nickeline (NiAs), (0001) biaxial strain, ε = +1.5% / DFT-LDA / electronic density of states near the Fermi level (within about 0.2 eV): 0.595 states/eV per atom / average Fermi velocity: 5.288 10⁵ m/s / E(ε) − E(0): 4.485 meV atom⁻¹ / mean in-plane stress (negative in compression): 3.671 GPa
cubic NaCaAs (space group F$\bar{4}$3m, #216) / r2SCAN meta-GGA / onset of the high-absorption region (α ≥ 10/μm): 2.441 eV / reflectance (589 nm): 24.78 % / index of refraction n for 589 nm light: 2.983 / optical extinction coefficient at a wavelength of 589 nm: 0.009 / index of refraction n for 193 nm light: 0.961 / optical extinction coefficient at a wavelength of 193 nm: 1.557
rhombohedral GdCuSTe (space group R$\bar{3}$m, #166) / EV93 / harmonic average of the effective mass of holes over crystal directions: 0.636 m_0 / highest spin moment of any atom: 6.737 μ_B
orthorhombic ordered PbGe$_{0.75}$Sn$_{0.25}$ (space group Cmm2, #35), (100) biaxial strain, ε = +2% / r2SCAN meta-GGA / cell parameter a: 8.489 Å / b lattice parameter: 9.370 Å / c lattice constant: 6.847 Å / volumetric mass density: 7.107 g/cm3 / average nearest-neighbor distance ⟨d$_{NN}$⟩: 2.680 Å / smallest first-neighbour distance of tin: 2.682 Å
tetragonal La$_{2}$CoPt$_{3}$Ge$_{4}$ (space group P$\bar{4}$m2, #115), FM / DFT (PBEsol) / cell parameter a: 4.284 Å / c lattice constant: 10.12 Å / volumetric mass density: 10.84 g/cm3 / average nearest-neighbor distance ⟨d$_{NN}$⟩: 2.647 Å
orthorhombic ordered Cd$_{0.5}$Zn$_{0.5}$Se (space group Pna2$_{1}$, #33), with the lattice vectors of CdZnS$_{2}$ / HSE06 hybrid DFT / theoretical band gap: 2.41 eV; vs lab value: unstrained Cd0.5Zn0.5Se (alloy, F-43m): band gap 2.1 eV (experimental value quoted from Adachi's 2009 compilation)
hexagonal UReB$_{3}$ (space group P6$_{3}$/mmc, #194), uniaxial strain ε = +2.4% along [11$\bar{2}$0] / DFT (PBEsol) / minimum optical phonon frequency ω$_{min}$ at the Γ point (imaginary modes negative): 122.8 1/cm
rhombohedral Pb$_{2}$SnCdTe$_{4}$ (space group R3m, #160), R3m-ordered, unlike-pair fraction 30% / PET-OMAD-S (machine-learned potential) / average volume per atom: 31.1 A^3/atom
cubic ZrRu$_{7}$ (space group Fm$\bar{3}$m, #225) / PBEsol+DMFT / largest persistent d-electron local moment in the paramagnet: 0.145 μ_B / largest instantaneous d-shell magnetic moment: 1.609 μ_B / quasiparticle mass renormalisation: 1.224
trigonal InAl$_{5}$SbAs$_{5}$ (space group P3m1, #156), pressurized to 1 GPa / DFT (PBEsol) / onset of the high-absorption region (α ≥ 10/μm): 2.449 eV / reflectance (589 nm): 35.90 % / index of refraction n for 589 nm light: 3.975 / optical extinction coefficient at a wavelength of 589 nm: 0.232 / index of refraction n for 193 nm light: 1.071 / optical extinction coefficient at a wavelength of 193 nm: 2.527
MgPd2Ag (space group Fm-3m) / AM05 / average volume per atom: 15.6 A^3/atom
tetragonal ScHgIn$_{2}$ (space group P4/mmm, #123) / r2SCAN meta-GGA / volumetric mass density: 8.942 g/cm3 / average nearest-neighbor distance ⟨d$_{NN}$⟩: 3.140 Å / cell parameter a: 4.475 Å / c lattice constant: 4.407 Å / average Hg-site bond length (12 nearest neighbors): 3.148 Å
trigonal SrFe$_{2}$Se$_{6}$ (space group P$\bar{3}$1m, #162), pressurized to 1 GPa / PET-OMat-S (machine-learned potential) / average volume per atom: 22.2 A^3/atom
BeZn4S3Se2 (space group R3m) / LAK / harmonic average of the effective mass of holes over crystal directions: 0.464 m_0
orthorhombic Sr$_{2}$ZrPbO$_{6}$ (space group Pmma, #51) / DFT (PBEsol) / CBM effective mass: 0.40 m_0
Hf5Ni3 (space group P4/mmm) / r2SCAN meta-GGA / average volume per atom: 17.2 A^3/atom
TaNi4 (space group R-3m) / DFT (PBEsol) / elastic stiffness coefficient c$_{13}$: 125.8 GPa / elastic stiffness coefficient c$_{33}$: 387.2 GPa / elastic stiffness coefficient c$_{44}$: 73.61 GPa / highest spin moment of any atom: 0.603 μ_B / Voigt-Reuss-Hill Poisson ratio ν$_{VRH}$: 0.349 / polycrystalline longitudinal sound velocity: 5.063 km s⁻¹
C18H14O2Se2 (space group P-1), +3% biaxial strain in the (001) plane, other dimensions held / r2SCAN+D4 (remark: doubtful) / harmonic average of the effective mass of holes over crystal directions: 1.450 m_0
triclinic Lu$_{3}$CuO$_{6}$ (space group P$\bar{1}$, #2) / DFT (PBEsol) (remark: doubtful) / harmonic average of the effective mass of holes over crystal directions: 1.242 m_0
rhombohedral VSiC$_{2}$ (space group R3m, #160) / r2SCAN-L / E$_{f}$: -0.01 eV/atom
trigonal CsPO$_{2}$ (space group P3$_{1}$21, #152) / DFT (PBEsol) / CBM effective mass: 5.02 m_0
orthorhombic Nb$_{6}$AgPd$_{3}$ (space group Amm2, #38) / vdW-DF2 / theoretical band gap: 0.00 eV
B1 InP, uniaxial strain ε = +0.8% along [110] / HSE06 hybrid DFT / average volume per atom: 20.6 A^3/atom; vs lab value: unstrained InP (F-43m): volume 25.27 Å³/atom (diffraction)
rhombohedral Nb$_{7}$Ir (space group R$\bar{3}$m, #166) / DFT (PBEsol) / minimum optical phonon frequency ω$_{min}$ at the Γ point (imaginary modes negative): 108.5 1/cm
trigonal ordered InTe$_{0.5}$Se$_{0.5}$ (space group P3m1, #156), P3m1-ordered, unlike-pair fraction 0% / HSE06+D3 / volumetric mass density: 5.470 g/cm3 / average nearest-neighbor distance ⟨d$_{NN}$⟩: 2.738 Å
hexagonal Ta$_{4}$InC$_{2}$As (space group P$\bar{6}$m2, #187) / DFT (PBEsol) / average volume per atom: 14.6 A^3/atom
orthorhombic Al$_{4}$B$_{3}$P$_{7}$ (space group Imm2, #44), with the lattice vectors of Al$_{4}$B$_{3}$As$_{7}$ / r2SCAN meta-GGA (remark: doubtful) / CBM effective mass: 0.34 m_0
trigonal Ta$_{3}$Co$_{7}$MoAl (space group P3m1, #156) / r2SCAN meta-GGA (remark: doubtful) / electronic density of states near the Fermi level (within about 0.4 eV): 1.020 states/eV per atom / spin polarisation in the vicinity of the Fermi level: 1.80 % / highest spin moment of any atom: 1.284 μ_B
Co5CuTi6 (space group Cmmm), on the lattice of Co5CuAl6 / HISS / theoretical band gap: 0.00 eV
Ba3Mg3In2Ga (space group P-62m), +2% biaxial strain in the (11-20) plane / SevenNet-0 (machine-learned potential) / E(ε) − E(0): 2.241 meV atom⁻¹ / mean in-plane stress (negative in compression): 0.489 GPa
tetragonal CdZnGeSe$_{4}$ (space group I$\bar{4}$, #82), (001) biaxial strain, ε = -4.5% / TPSS / theoretical minimum direct energy gap: 1.069 eV
C11H12FIN4O3 (space group P1) / DFT-LDA / theoretical minimum direct energy gap: 2.993 eV